Computed values

| crystal | space group | method | bulk modulus [GPa] | measured |
|---|---|---|---|---|
| inyoite (CaB<sub>3</sub>O<sub>3</sub>(OH)<sub>5</sub>·4H<sub>2</sub>O) | - | r2SCANh | 30 | - |
| Re2C | P63/mmc | vdW-DF2 | 335 | bulk modulus = 405 GPa (powder XRD under compression) |
| sinoite (Si<sub>2</sub>ON<sub>2</sub>) | - | r2SCAN+rVV10 | 126 | - |
| V<sub>2</sub>GeC | P6<sub>3</sub>/mmc, No. 194 | BLYP | 157 | bulk modulus = 165 GPa (MAX phase) |
| PbAlO(BO<sub>3</sub>) | Pnma, No. 62 | optB86b-vdW, Reuss's bound, as under hydrostatic pressure | 76 | - |
| L10 NbIr | - | vdW-DF-cx | 281 | bulk modulus = 301 GPa (CuAu type) |
| Mn<sub>3</sub>Al<sub>2</sub>Si<sub>3</sub>O<sub>12</sub> garnet | - | vdW-DF3-opt2 | 167 | bulk modulus = 178.8 GPa (Brillouin scattering) |
| Ca<sub>2</sub>N | R-3m, No. 166 | r2SCAN, Reuss's bound, as under hydrostatic pressure | 34 | bulk modulus = 45 GPa (synchrotron powder XRD in a diamond-anvil cell at room temperature) |
| rock-salt TiC | Fm-3m | DFT (PBE) | 252 | bulk modulus = 242 GPa (rock-salt) |
| cubic BaSnO<sub>3</sub> | - | BLYP | 120 | bulk modulus = 145.8 GPa (polycrystal, 95% dense, ultrasonic pulse-echo) |
| CaGeO3 perovskite | Pnma | r2SCAN+D4 | 203 | bulk modulus = 198 GPa (orthorhombic GdFeO3-type perovskite, ceramic, ultrasonic measurement) |
| diamond cubic Si | Fd-3m | PBE+D3 | 92 | bulk modulus = 98 GPa (cubic diamond, 298 K) |
| triclinic CuWO<sub>4</sub> | P-1, No. 2 | r2SCANh | 122 | bulk modulus = 139 GPa |
| Nb<sub>2</sub>CAs MAX phase | - | MS2 | 219 | bulk modulus = 224 GPa (MAX phase) |
| fcc Rh | - | RPBE | 240 | bulk modulus = 270.4 GPa (298 K, isothermal) |
| orthorhombic ZnSb | Pbca, No. 61 | B3LYP | 43 | bulk modulus = 54.8 GPa (roughly, at 300 K, from ultrasonic elastic constants) |
| diopside (CaMgSi<sub>2</sub>O<sub>6</sub>) | - | optB88-vdW | 113 | bulk modulus = 114 GPa (298 K, adiabatic) |
| cubic SrF2 | Fm-3m | r2SCAN+rVV10 | 78 | bulk modulus = 71.3 GPa (fluorite, 295 K, adiabatic, ultrasonic pulse) |
| O'3-NaNiO<sub>2</sub> | - | revPBE+D3, Reuss's bound, as under hydrostatic pressure | 114 | bulk modulus = 119.6 GPa (monoclinic Jahn-Teller distorted layered, 290 K, high-pressure neutron powder diffraction) |
| hexagonal Ti<sub>5</sub>Si<sub>3</sub> | - | r2SCAN meta-GGA | 148 | bulk modulus = 140 GPa (single crystal, Hill average of elastic constants measured by resonance) |
| B2 TiNi | - | HSE06 hybrid DFT | 154 | bulk modulus = 140 GPa (B2) |
| NdPO4 | P21/c | r2SCAN meta-GGA | 126 | bulk modulus = 127 GPa (polycrystal) |
| TiP-type MoC | - | MS2 | 353 | - |
| CrOCl | Pmmn, No. 59 | HSEsol | 31 | bulk modulus = 29 GPa (orthorhombic FeOCl-type layered ambient phase, single crystal, single-crystal x-ray diffraction in diamond anvil cell) |